| formula | space group | method | remark | result | experimental value |
|---|---|---|---|---|---|
| Cr2AgNa2O8 | C2/m, No. 12 | r2SCAN+U | - | mass density 3.76 g/cm^3; formation energy ΔEcp relative to the most competing phases 12 meV atom⁻¹ | - |
| In13P11S3 | P3, No. 143 | DFT-r2SCAN | - | bulk modulus 52 GPa | - |
| In4YN5 | Pmn2_1, No. 31 | DFT-r2SCAN | - | mass density 6.64 g/cm^3; formation energy ΔEcp relative to the most competing phases 33 meV atom⁻¹; energy of cohesion 4.20 eV per atom; D(EF) 0.01 per eV per atom | - |
| CoBaTe3 | P2_1/m, No. 11 | DFT-r2SCAN | - | mean atomic volume 31.5 Å^3/atom | - |
| Nb11CrO12 | I4/mmm, No. 139 | DFT-r2SCAN | - | ΔEf -2.18 eV per atom | - |
| W4Ge3 | P2_1/m, No. 11 | DFT-r2SCAN | - | mass density 11.63 g/cm^3; formation energy ΔEcp relative to the most competing phases 119 meV atom⁻¹; energy of cohesion 6.10 eV per atom; D(EF) 0.25 per eV per atom | - |
| Fe2Mn2Cd3Li5Rb7Se14 | C2, No. 5 | DFT-HSE06 | - | calculated electronic band gap 2.37 eV | - |
| IrSr2SiSe6 | Cmmm, No. 65 | DFT-r2SCAN | - | mean atomic volume 23.6 Å^3/atom | - |
| Pd3NdH4 | Cmm2, No. 35 | r2SCAN+rVV10 | 4f levels left out | calculated electronic band gap 0.00 eV | - |
| BiPb2TlO4 | P4mm, No. 99 | r2SCAN+rVV10 | - | calculated electronic band gap 1.46 eV | - |
| Mo3Bi | Pm-3n | r2SCAN+rVV10 | - | mass density 12.03 g/cm^3; formation energy ΔEcp relative to the most competing phases 491 meV atom⁻¹; energy of cohesion 4.65 eV per atom; D(EF) 0.65 per eV per atom | - |
| WGa2CaTe6 | P-1, No. 2 | DFT-r2SCAN | - | mean atomic volume 33.0 Å^3/atom | - |
| MoLa2O6 | P2_1/c, No. 14 | DFT-HSE06 | - | calculated smallest direct gap 3.39 eV; calculated band gap with SOC 3.34 eV | MoLa2O6 (I-42m): band gap = 3.65 eV (powder, absorption edge from reflection spectrum) |
| Cs8CrO5N9F | P1, No. 1 | DFT-HSE06 | - | calculated electronic band gap 1.82 eV | - |
| CsKLiSb | P-3m1 | HSEsol | - | calculated electronic band gap 1.14 eV | - |
| BeB9O16H3 | P1, No. 1 | DFT-HSE06 | - | calculated electronic band gap 8.71 eV | - |